compound & space group & case & experimental value & method & mean atomic volume [Å³/atom] \\
\hline
Hf$_{2}$CaSnO$_{6}$ & No. 25 & external pressure of 6 GPa & - & SevenNet-0+D3(BJ) (machine-learned potential) & 13.5 \\
SnPb$_{3}$SeTe$_{3}$ & No. 123 & - & - & GGA-PBE & 33.4 \\
PbGeAs$_{2}$ & No. 160 & - & - & r2SCAN+rVV10 & 30.3 \\
2H-SiC & No. 186 & -0.5% uniaxial strain parallel to [0001] & unstrained SiC (P63mc): volume 10.34 Å³/atom (diffraction) & non-SCC DFTB (tight binding) & 10.5 \\
SnGeO$_{2}$ & No. 129 & biaxially strained by +1.5% in the (001) plane & - & rev-vdW-DF2 & 16.4 \\
AgW & No. 221 & external pressure of 2 GPa & - & MACE-MPA-0 (machine-learned potential) & 16.5 \\
HgAg$_{2}$ & No. 194 & - & - & GGA-PBE & 19.7 \\
NbTi$_{2}$CN$_{2}$ & No. 164 & biaxially strained by -3% in the (0001) plane & - & GGA-PBEsol & 9.6 \\